Computed values

Cl6 In1 Rb2 Sc1 in R-3, neutral interstitial hydrogen atom, 30-atom cell; DFT (r2SCAN) (remark: doubtful: the result may have an error that comes from the set-up or the analysis); largest local spin magnetic moment μ_spin: 0.171 μB
Bi2 Fe1 Hf1 O6 in P21/c, (0 1 0) slab, 6.0 Å film; AM05; largest local spin magnetic moment μ_spin: 3.776 μB
Mg4 O5 V1 in I4/m; hybrid DFT (HSE06) (remark: not the ground state); largest local spin magnetic moment μ_spin: 2.376 μB
copper molybdate-III; mBEEF (remark: not the ground state); largest local spin magnetic moment μ_spin: 0.687 μB
vanadium diselenide (VSe2), 2D sheet; optPBE-vdW (remark: doubtful: the moment doesn't fit the electron count, so bands are partly filled on this k-mesh); largest local spin magnetic moment μ_spin: 0.940 μB
I4 Mg1 V1 in P2/m, 2D sheet, 1 layer; MS1; largest local spin magnetic moment μ_spin: 2.653 μB
LiNd2O3H in Immm, (010) surface, 5.5 Å film; hybrid DFT (HSE06); largest local spin magnetic moment μ_spin: 2.847 μB
Ba1 Co1 O8 Te2 in C2/m, (1 0 0) slab, 12.7 Å film; DFT (PBEsol); largest local spin magnetic moment μ_spin: 2.420 μB
Al1 Bi2 Fe1 O6 in R-3; MVS (remark: not the ground state); largest local spin magnetic moment μ_spin: 4.131 μB
Al9 Ga15 P1 S11 Se12 in P31m; DFT (r2SCAN) (remark: doubtful); largest local spin magnetic moment μ_spin: 0.028 μB
rutile germanium dioxide, substitutional rhodium impurity at the germanium site, 1 in 8; hybrid DFT (HSE06) (remark: doubtful: differences from other cells or methods may come from unequal k-meshes, smearings or other settings); largest local spin magnetic moment μ_spin: 0.615 μB
CaTi2O4-type magnesium chromite; DFT (r2SCAN) (remark: not the ground state); largest local spin magnetic moment μ_spin: 2.552 μB; vs experiment: MgCr2O4 (I41/amd): ordered moment = 1.94 μB (for Cr, neutron diffraction)